Compound	Symmetry	Case	experiment	Functional	Remark	Result
alpha-PbO2-type SnO2	Pbcn	-	SnO2 (tetragonal, P42/mnm): refractive index 1.997 (293 K)	DSH	-	strong optical absorption onset E_onset at 10 μm⁻¹ 5.613 eV; reflectance at 589 nm 9.271 %; refractive index at 589 nm 1.876; k (589 nm) 0.000; refractive index at 193 nm 2.111; k (193 nm) 0.280
Sn3HfS3Se5	P3m1	+1% biaxial strain in the (0001) plane	-	HLE17	-	strong optical absorption onset E_onset at 10 μm⁻¹ 1.953 eV; reflectance at 589 nm 32.75 %; refractive index at 589 nm 3.559; k (589 nm) 0.618; refractive index at 193 nm 1.981; k (193 nm) 2.160
Zn6SnS7	R3m, #160	-	-	r2SCAN	-	strong optical absorption onset E_onset at 10 μm⁻¹ 3.195 eV; reflectance at 589 nm 22.07 %; refractive index at 589 nm 2.766; k (589 nm) 0.126; refractive index at 193 nm 2.840; k (193 nm) 1.974
SnPbK2GeS4	Cm, #8	-	-	r2SCAN	-	strong optical absorption onset E_onset at 10 μm⁻¹ 1.660 eV; reflectance at 589 nm 27.37 %; refractive index at 589 nm 2.998; k (589 nm) 0.725; refractive index at 193 nm 1.211; k (193 nm) 1.870
beta-lead(II) oxide	Pbcm, #57	+2% uniaxial strain along [010]	unstrained PbO (Pbcm): refractive index 2.61 (mineral optics)	r²SCAN+rVV10	-	strong optical absorption onset E_onset at 10 μm⁻¹ 2.975 eV; reflectance at 589 nm 22.07 %; refractive index at 589 nm 2.772; k (589 nm) 0.000; refractive index at 193 nm 1.937; k (193 nm) 1.551
chalcopyrite CdGeP2	I-42d	+2.4% biaxial strain in the (110) plane	unstrained CdGeP2 (chalcopyrite, I-42d): refractive index 3.15 (at 10600 nm)	DD-r²SCANH	-	strong optical absorption onset E_onset at 10 μm⁻¹ 2.263 eV; reflectance at 589 nm 35.98 %; refractive index at 589 nm 3.978; k (589 nm) 0.267; refractive index at 193 nm 1.756; k (193 nm) 2.582
Pb4SSe2Te	Cccm	-	-	MN12-SX	-	strong optical absorption onset E_onset at 10 μm⁻¹ 2.070 eV; reflectance at 589 nm 46.60 %; refractive index at 589 nm 5.248; refractive index at 193 nm 0.731; k (193 nm) 1.728
CuPt-ordered InGaAs2	R3m	-	-	r2SCAN	-	strong optical absorption onset E_onset at 10 μm⁻¹ 1.821 eV; reflectance at 589 nm 40.32 %; refractive index at 589 nm 4.188; k (589 nm) 1.074; refractive index at 193 nm 1.222; k (193 nm) 2.562
lead telluride	P6_3/mmc, #194	-1% uniaxial strain along [0001]	unstrained PbTe (Fm-3m): refractive index 5.48 (at 18520 nm)	r2SCAN	-	strong optical absorption onset E_onset at 10 μm⁻¹ 1.756 eV; reflectance at 589 nm 58.54 %; refractive index at 589 nm 6.349; k (589 nm) 2.692; refractive index at 193 nm 0.585; k (193 nm) 2.009
Na2MnSnS4	I-4	on the lattice of Na2MnSnSe4	-	HSE06	doubtful: the result may have an error that comes from the set-up or the analysis	strong optical absorption onset E_onset at 10 μm⁻¹ 2.832 eV
LiCa2AgCl6	R3	-	-	PBEsol	-	strong optical absorption onset E_onset at 10 μm⁻¹ 4.989 eV; reflectance at 589 nm 9.988 %; refractive index at 589 nm 1.924; k (589 nm) 0.000; refractive index at 193 nm 2.467; k (193 nm) 0.698
Zn2MgWO6	P21/c	-	-	HSE06	-	strong optical absorption onset E_onset at 10 μm⁻¹ 4.422 eV; reflectance at 589 nm 14.94 %; refractive index at 589 nm 2.260; k (589 nm) 0.000; refractive index at 193 nm 1.522; k (193 nm) 1.205